First-principles data

MACE-MPA-0 (machine-learned potential) predicts that orthorhombic ordered PbS0.5Te0.5 (Pmm2, #25) (-3% (100) biaxial strain) has an atomic volume of 31 Å³/atom. MACE-MPA-0 (machine-learned potential) gives trigonal MgCuZn4O6 (P3m1, #156) a single-crystal elastic constant C44 of 28.88 GPa, a VRH Poisson's ratio of 0.376, a longitudinal acoustic velocity (polycrystalline average) of 5.886 km/s, a polycrystalline shear wave velocity of 2.628 km/s and an elastic-constant Debye temperature T_D of 382.7 K. r²SCAN gives tetragonal FeGa3 (P42/mnm, #136) (+2% (001) biaxial strain) (remark: doubtful) an electron effective mass m* of 1.11 m_0. PBE+D3 predicts that tetragonal ordered AlP0.5As0.5 (P-4m2, #115) (shear strain of +3% between the [001] and [110] directions) has an E_strained − E_unstrained of 3.446 meV atom⁻¹ and a shear stress of 1.684 GPa. MACE-MPA-0+D3(BJ) (machine-learned potential) gives WMoS2Se2 (Pm) an atomic volume of 19 Å³/atom. EAM (force field) gives cubic PtFe (Pm-3m, #221) (at the lattice parameters of CoFe) a bulk modulus of 385 GPa. In experiments on PtFe (L1_0 tetragonal, P4/mmm), the bulk modulus is 231 GPa (300 K, high-pressure synchrotron powder XRD). GGA-PBEsol gives orthorhombic MoFeNi2P2 (Amm2, #38) a lattice parameter a of 7.238 angstrom, a cell parameter along the b axis of 9.910 angstrom, a cell length c of 5.715 angstrom, a theoretical density of 8.047 g/cm³, a nearest-neighbor distance averaged over all atoms of 2.242 angstrom and a shortest Fe–X distance (X in the first shell) of 2.272 angstrom. GGA-PBEsol predicts that Ir2GeSi2 (I4/mmm) (+2.25% biaxial strain in the (001) plane) has an atomic volume of 16 Å³/atom. GGA-PBEsol predicts that tetragonal ordered Mg0.4Zn0.6O (I-4m2, #119) (uniaxial strain ε = -0.75% along [001]) has an E_strained − E_unstrained of 0.121 meV atom⁻¹ and a σ_uniaxial (tensile > 0) of -0.393 GPa. SevenNet-0 (machine-learned potential) gives tetragonal ordered Ga0.5Al0.5N (P4/mmm, #123) (-1.6% (001) biaxial strain) an E_strained − E_unstrained of 3.376 meV atom⁻¹ and an average in-plane stress (tensile positive) of -3.738 GPa. PET-MAD-S 1.6+D3(BJ) (machine-learned potential) predicts that zinc-blende AlP (F-43m, #216) has an atomic volume of 20 Å³/atom. GGA-PBE predicts that monoclinic ordered In0.5GaAl0.5O3 (Cm, #8) (uniaxial strain ε = -2% along [100]) has an atomic volume of 11 Å³/atom. GGA-PBEsol gives cubic CoPt (Pm-3m, #221) a theoretical density of 16.14 g/cm³, a nearest-neighbor distance averaged over all atoms of 2.570 angstrom, a lattice parameter a of 2.967 angstrom and a mean distance between the platinum site and the 8 closest atoms of 2.570 angstrom. In the lab, CoPt (P4/mmm) shows a density of 15.5 g/cm³ (equiatomic permanent-magnet alloy). r²SCAN gives orthorhombic SrYV2O6 (Pmn21, #31) a magnetization M of 0.0 μ_B/atom. GGA-PBEsol predicts that trigonal Ga3PAs2 (P3m1, #156) has a single-crystal elastic constant C33 of 153.5 GPa, a single-crystal elastic constant C44 of 41.06 GPa, a VRH Poisson's ratio of 0.242, a Vickers hardness predicted by an empirical model of 6.998 GPa, a longitudinal acoustic velocity (polycrystalline average) of 5.239 km/s and a polycrystalline shear wave velocity of 3.058 km/s. r²SCAN predicts that hexagonal MoSeTe (P63mc, #186) has an electron effective mass m* of 0.50 m_0. SCAN gives tetragonal ordered MnGa0.5Al0.5In (P4mm, #99) (remark: not the ground state) a near-Fermi-level density of states (DOS, window half-width ≈ 0.2 eV) of 0.427 states/eV per atom, a spin polarisation near the Fermi level of -25.89 % and a largest local spin magnetic moment μ_spin of 3.562 μB. MACE-MPA-0 (machine-learned potential) gives RhCo (R-3m) a formation energy of 0.1 eV atom⁻¹. GGA-PBE gives monoclinic RuAs4 (P21/c, #14) (+2% (100) biaxial strain) an E_strained − E_unstrained of 8.399 meV atom⁻¹ and an average in-plane stress (tensile positive) of 3.443 GPa. MACE-MPA-0 (machine-learned potential) gives monoclinic InGaAlN3 (Cm, #8) an atomic volume of 13 Å³/atom. GGA-PBEsol gives tetragonal MoWO5 (I4mm, #107) a near-Fermi-level density of states (DOS, window half-width ≈ 0.2 eV) of 0.404 states/eV per atom. GGA-PBEsol predicts that CuIn5O8 (F-43m) (+0.5% uniaxial strain along [001]) has a near-Fermi-level density of states (DOS, window half-width ≈ 0.4 eV) of 0.215 states/eV per atom. GGA-PBEsol predicts that RhCo3 (Cmmm) has a magnetization M of 1.4 μ_B/atom. MACE-MPA-0 (machine-learned potential) predicts that rutile VO2 (P42/mnm, #136) has a single-crystal elastic constant C44 of 84.99 GPa and a VRH Poisson's ratio of 0.321.